- monoclinic HfY2GeO7 (Cm), at 7.5 GPa: r²SCANh computed E_gap 3.80 eV
- zincblende Si0.5Ge0.5: PBE0 computed E_gap 1.77 eV [lab value: Si0.5Ge0.5 (alloy, amorphous): optical gap 1.45 eV (film, hydrogenated a-Si,Ge:H, about 50 at.% Ge, glow discharge, Tauc plot)]
- BiSbTe3 (R3m): PBEsol+D3 (remark: doubtful: the gap is so narrow that the bands may be crossed or inverted) computed E_gap 0.09 eV
- Ta2O5 (I4/mmm), at 2.5 GPa: HSE06@PBE computed E_gap 3.51 eV [lab value: Ta2O5 (phase not stated) at ambient pressure: band gap 4.0 eV]
- Li2TaSbO6 (R3): WC computed E_gap 3.14 eV
- CsNiP3O9 (R3): DFT-HSE06 computed E_gap 6.08 eV
- hexagonal close-packed tin: DFT (LDA) computed E_gap 0.00 eV [lab value: Sn (α, Fd-3m): band gap 0.0 eV (300 K)]
- Zr2Sb2TeSe (P21/m), at 3 GPa: DFT-r2SCAN computed E_gap 0.00 eV
- rhombohedral V3MnLi2O8 (R3m), at 2 GPa, started as R3m: AM05+U computed E_gap 0.81 eV
- rhombohedral ordered Sc0.8In0.2N (R-3m), +3% biaxial strain in the (0001) plane: DFT-r2SCAN computed E_gap 0.86 eV
- tetragonal lithium zinc thiophosphate (I-4), -4.5% biaxial strain in the (001) plane, other dimensions held: PBE0@PBE computed E_gap 4.40 eV [lab value: unstrained LiZnPS4 (I-4): band gap 3.38 eV (powder, optical gap)]
- ZrTiNb4N6 (C2), at 9 GPa: SCAN computed E_gap 0.00 eV